We ran AM05 on cubic GaV4Se8 and found that its net spin moment is 0.07 μB/atom. Experimentally, GaV4Se8 (rhombohedral distorted lacunar spinel, R3m) has a saturation moment per atom of 0.06538 μB (1.8 K, SQUID magnetometry).
When CaC2-type CeC2 is calculated with PBE+D3, the net spin moment is 0.00 μB/atom.
We ran PBE on CrS (C2/c, #15) (remark: in its own antiferromagnetic order) and found that its net spin moment is 0.00 μB/atom.
We ran revPBE+D3 on bcc Fe (Im-3m) and found that its net spin moment is 2.14 μB/atom. As measured, it has a saturation moment per atom of 2.218 μB.
We ran r2SCAN+U on rock-salt VO (Fm-3m, #225) (remark: in its own antiferromagnetic order) and found that its net spin moment is 0.00 μB/atom.
When CoTa2O6 (P42/mnm, #136) is calculated with r2SCAN+D3 (remark: in its own antiferromagnetic order), the net spin moment is 0.00 μB/atom.
We ran PBE0 on Ca2CuO3 (Immm, #71) (remark: in its own antiferromagnetic order) and found that its net spin moment is 0.00 μB/atom.
When TiB (Pnma, #62) is calculated with r2SCAN, the net spin moment is 0.00 μB/atom.
When GdRh2 (Fd-3m) is calculated with LAK, the net spin moment is 2.32 μB/atom. In experiments on it, the saturation moment per atom is 2.27 μB (cubic Laves).
When Mn3Ta2O8 (I41/a, #88) is calculated with r2SCAN (remark: in its own antiferromagnetic order), the net spin moment is 0.00 μB/atom.
When YNi2B2C (I4/mmm, #139) is calculated with r2SCAN, the net spin moment is 0.00 μB/atom.
When BaMnF4 (Cmc21, #36) is calculated with optB88-vdW (remark: in its own antiferromagnetic order), the net spin moment is 0.00 μB/atom.
We ran HSEsol on KOs2O6 (Fd-3m, #227) and found that its net spin moment is 0.03 μB/atom.
We ran r2SCAN+D4 on VMoO5 (P4/n, #85) (remark: in its own antiferromagnetic order) and found that its net spin moment is 0.00 μB/atom.
When CuCd(SeO3)2 (P21/c, #14) is calculated with HSEsol (remark: in its own antiferromagnetic order), the net spin moment is 0.00 μB/atom.
When Gd2O3 (Ia-3, #206) is calculated with AM05, the net spin moment is 0.00 μB/atom.
We ran BEEF-vdW on NaV2O4 (C2/c, #15) and found that its net spin moment is 0.43 μB/atom.
When Gd4GaSbS9 (Aea2) is calculated with RPBE (remark: in its own antiferromagnetic order), the net spin moment is 0.00 μB/atom.
We ran revTPSS on Heusler Mn2VGa (Fm-3m) and found that its net spin moment is 0.49 μB/atom. As measured, Mn2VGa (Fm-3m) has a saturation moment per atom of 0.47 μB (L21, at 4.2 or 5 K).
We ran r2SCAN+U on Fe2(SeO3)3 (P63/m, #176) (remark: in its own antiferromagnetic order) and found that its net spin moment is 0.00 μB/atom.
We ran r2SCAN0 on USi2 (I41/amd) (remark: in its own antiferromagnetic order) and found that its net spin moment is 0.00 μB/atom.
When inverse spinel NiFe2O4 (Imma, #74) is calculated with r2SCAN, the net spin moment is 0.29 μB/atom. In the lab, NiFe2O4 (spinel, Fd-3m) shows a saturation moment per atom of 0.343 μB.
When Cr5B3 (I4/mcm) is calculated with HSE06+D3, the net spin moment is 0.37 μB/atom.
We ran HSEsol on Ni3(BO3)2 kotoite (remark: in its own antiferromagnetic order) and found that its net spin moment is 0.00 μB/atom.
When spinel CdCr2O4 (Fd-3m) is calculated with r2SCAN+D4 (remark: in its own antiferromagnetic order), the net spin moment is 0.00 μB/atom.
We ran vdW-DF-cx on TiCoSn (F-43m) and found that its net spin moment is 0.00 μB/atom. In the lab, it shows a saturation moment per atom of 0.119 μB (C1_b half-Heusler).
When fcc Ni is calculated with PBEsol, the net spin moment is 0.63 μB/atom. Experiment gives Ni (Fm-3m) a saturation moment per atom of 0.6 μB (bulk).
We ran r2SCAN on orthorhombic GdAlO3 (remark: in its own antiferromagnetic order) and found that its net spin moment is 0.00 μB/atom.
When corundum-type Co4Nb2O9 is calculated with revPBE+D3 (remark: D3 may have made this false; in its own antiferromagnetic order), the net spin moment is 0.00 μB/atom.
When CeS (Fm-3m, #225) is calculated with vdW-DF-cx, the net spin moment is 0.00 μB/atom.
When LiYbW2O8 (P2/c, #13) is calculated with PBEsol, the net spin moment is 0.08 μB/atom.
We ran PBE on CrBr3 (R-3) and found that its net spin moment is 0.75 μB/atom. Measurements on it find a saturation moment per atom of 0.75 μB (BiI3 type, saturation magnetization, easy axis c).